1. hexagonal Ti₅Ge₃ (P6₃/mcm, hexagonal): revPBE formation energy -0.68 eV per atom; vs measured: formation enthalpy = -558.4 kJ/mol (powder, 298 K, Knudsen effusion mass spectrometry)
2. orthorhombic Cs₂Sb (Pnma, orthorhombic): DFT-LDA unit-cell edge length a 15.636 Å, lattice constant b 6.168 Å, lattice constant c 10.820 Å; vs measured: a = 15.985, b = 6.319, c = 10.995 Å (diffraction, on the paper's own axes)
3. cubic KI (potassium iodide) (Fm3̄m, cubic): PBE0 transverse optical phonon frequency at the Γ point 91.0 1/cm; vs measured: zone-centre TO phonon = 101 cm⁻¹ (cubic)
4. tausonite (strontium titanate): HSEsol (remark: without LO-TO splitting) highest Γ-point phonon frequency 554 1/cm; vs measured: highest zone-centre phonon = 546 cm⁻¹ (cubic perovskite, earlier experimental reports)
5. alpha-arsenic telluride: rVV10, Reuss's bound, as under hydrostatic pressure bulk modulus B_0 27 GPa; vs measured: bulk modulus = 24 GPa (powder, high-pressure X-ray diffraction)
6. β-uranium trioxide (P2₁, monoclinic): LAK formation energy -3.29 eV per atom; vs measured: formation enthalpy = -1225 kJ/mol (β, 298 K)
7. cubic cadmium telluride: DFT (PBE) V/N 36.2 Å^3/atom; vs measured: volume = 34.01 Å³/atom (diffraction)
8. BaMn2P2 (I4/mmm): B3LYP Debye characteristic temperature 281 K; vs measured: Debye temperature = 348 K (ThCr2Si2-type tetragonal, single crystal, calorimetric, low-temperature heat capacity)
9. Mg2Si (Fm-3m): vdW-DF2 (remark: without LO-TO splitting) highest Γ-point phonon frequency 246 1/cm; vs measured: highest zone-centre phonon = 267 cm⁻¹ (at 300 K)
10. α-NaFeO2-type KBiSe₂: B3LYP unit-cell edge length a 4.355 Å, lattice constant c 23.362 Å; vs measured: a = 4.264, c = 23.029 Å (298 K, synchrotron powder diffraction)
11. triclinic Na₂Be₄(B₂O₅)(BO₃)₂ (P1, triclinic): r2SCAN meta-GGA unit-cell edge length a 8.838 Å, lattice constant b 12.719 Å, lattice constant c 15.224 Å, unit cell angle ∠(b, c) 90.01 °, unit cell angle ∠(a, b) 69.59 °
12. tetragonal CeVO₄ (cerium vanadate) (I4₁/amd, tetragonal): vdW-DF3-opt2 bulk modulus B_0 118 GPa; vs measured: bulk modulus = 118.9 GPa (zircon, high-pressure powder XRD)
13. c-zirconia: B3LYP calculated smallest direct gap 5.66 eV; vs measured: ZrO2 (monoclinic, P21/c): smallest direct gap = 5.3 eV (electron energy loss spectroscopy)
14. monoclinic LiN₃ (lithium azide) (C2/m, monoclinic): vdW-DF3-opt2 V/N 10.6 Å^3/atom
15. halite (sodium chloride): vdW-DF3-opt2 bulk modulus B_0 28 GPa; vs measured: bulk modulus = 24 GPa (NaCl structure, 298 K, adiabatic)
16. L21 Ni₂TaAl: r²SCAN+D3 unit-cell edge length a 5.908 Å; vs measured: a = 5.96 Å